Simulation summary

At the HSE12s level, ScAgAlSn (Pmmm) (remark: without LO-TO splitting) shows a highest zone-center phonon frequency of 263 cm⁻¹. At the DFT (PBEsol) level, YS₂ (C2/m) (remark: without LO-TO splitting) shows a highest zone-center phonon frequency of 501 cm⁻¹. According to SevenNet-l3i5 (machine-learned potential), W4Ni (I4/m) (remark: without LO-TO splitting) has a highest zone-center phonon frequency of 197 cm⁻¹. According to PET-OMAD-S+D3(BJ) (machine-learned potential), C3Br5AuClN (P21/m) (remark: without LO-TO splitting) has a highest zone-center phonon frequency of 2191 cm⁻¹. According to PET-OMat-S (machine-learned potential), ZrCrN₂ (P-6) (remark: without LO-TO splitting) has a highest zone-center phonon frequency of 662 cm⁻¹. According to HSE06 hybrid DFT, Y₅NiTe₄ (I4/m) (remark: without LO-TO splitting) has a highest zone-center phonon frequency of 194 cm⁻¹. According to SevenNet-0 (machine-learned potential), TiCu₃Al₂ (P6₃/mmc) (remark: without LO-TO splitting) has a highest zone-center phonon frequency of 312 cm⁻¹. According to DFT (PBEsol), Co₅Pd (P-3m1) (remark: without LO-TO splitting) has a highest zone-center phonon frequency of 281 cm⁻¹. According to DFT (PBEsol), ScBi₂Sb (Cmc2₁) (remark: without LO-TO splitting) has a highest zone-center phonon frequency of 208 cm⁻¹. According to PET-OMat-S (machine-learned potential), LaRhPdSbAs (P4/nmm) (remark: without LO-TO splitting) has a highest zone-center phonon frequency of 244 cm⁻¹. According to PET-OMat-S (machine-learned potential), HfV₄Mo (Cmmm) (remark: without LO-TO splitting) has a highest zone-center phonon frequency of 273 cm⁻¹. According to PET-OMat-S (machine-learned potential), MgCdCu₂O₄ (Cmmm) (remark: without LO-TO splitting) has a highest zone-center phonon frequency of 534 cm⁻¹. According to EAM (force field), CoNi₂Pd₂ (I4/mmm) (remark: without LO-TO splitting) has a highest zone-center phonon frequency of 278 cm⁻¹. At the rVV10 level, C₄H₈I₄Sn (P-42₁c) (under 6 GPa) (remark: without LO-TO splitting) shows a highest zone-center phonon frequency of 3131 cm⁻¹. At the SevenNet-0 (machine-learned potential) level, Li₂UO₃ (C2/m) (remark: without LO-TO splitting) shows a highest zone-center phonon frequency of 534 cm⁻¹. According to DFT (PBEsol), NaAlSe₂ (I-42d) (remark: without LO-TO splitting) has a highest zone-center phonon frequency of 377 cm⁻¹. According to HSE06 hybrid DFT, MgRuAl (Amm2) (remark: without LO-TO splitting) has a highest zone-center phonon frequency of 442 cm⁻¹. According to DFT (PBEsol), CoCuO₄ (I4₁md) (remark: without LO-TO splitting) has a highest zone-center phonon frequency of 706 cm⁻¹. According to DFT (PBEsol), Ca2Ir4GaSi3 (P-4m2) (remark: without LO-TO splitting) has a highest zone-center phonon frequency of 453 cm⁻¹. At the PET-OMat-S (machine-learned potential) level, La₄TiPS₂ (P2/m) (remark: without LO-TO splitting) shows a highest zone-center phonon frequency of 258 cm⁻¹. According to MACE-MPA-0+D3(BJ) (machine-learned potential), B₂Al₂P₃Sb (Cm) (remark: without LO-TO splitting) has a highest zone-center phonon frequency of 537 cm⁻¹. According to PET-OMAD-S (machine-learned potential), In₂Al₂PSb₃ (P4mm) (remark: without LO-TO splitting) has a highest zone-center phonon frequency of 318 cm⁻¹. At the SevenNet-l3i5 (machine-learned potential) level, Rb₄WO₅ (I4) (remark: without LO-TO splitting) shows a highest zone-center phonon frequency of 767 cm⁻¹. At the DFT (PBEsol) level, dolomite (CaMgC₂O₆) (+0.8% [11-20] uniaxial strain) (remark: without LO-TO splitting) shows a highest zone-center phonon frequency of 1437 cm⁻¹. In experiments on unstrained CaMgC2O6 (R-3), the highest zone-centre phonon is 1441 cm⁻¹ (295 K, Raman). At the DFT (PBEsol) level, Ti₄Ir₃ (R-3) (remark: without LO-TO splitting) shows a highest zone-center phonon frequency of 294 cm⁻¹. According to DFT (PBEsol), CoCuAs (F-43m) (remark: without LO-TO splitting) has a highest zone-center phonon frequency of 261 cm⁻¹. At the MACE-MPA-0 (machine-learned potential) level, SrBiSbB₂O₇ (R3) (remark: without LO-TO splitting) shows a highest zone-center phonon frequency of 914 cm⁻¹. At the PET-OMat-S (machine-learned potential) level, YCu₃Al₂ (Cmmm) (remark: without LO-TO splitting) shows a highest zone-center phonon frequency of 409 cm⁻¹. At the DFT (PBEsol) level, BaZnBiH (P3m1) (remark: without LO-TO splitting) shows a highest zone-center phonon frequency of 1212 cm⁻¹. At the DFT (PBEsol) level, VRh8 (I4/mmm) (remark: without LO-TO splitting) shows a highest zone-center phonon frequency of 250 cm⁻¹. At the HSE06 hybrid DFT level, LaPtAs (I4₁md) (remark: without LO-TO splitting) shows a highest zone-center phonon frequency of 235 cm⁻¹. At the DFT (PBEsol) level, ZrSiO₄ (Pmmm) (in the GeSiO₄ lattice) (remark: without LO-TO splitting) shows a highest zone-center phonon frequency of 1215 cm⁻¹. Measurements on unstrained ZrSiO4 (zircon, tetragonal, I41/amd) find a highest zone-centre phonon of 1008 cm⁻¹ (Raman spectroscopy).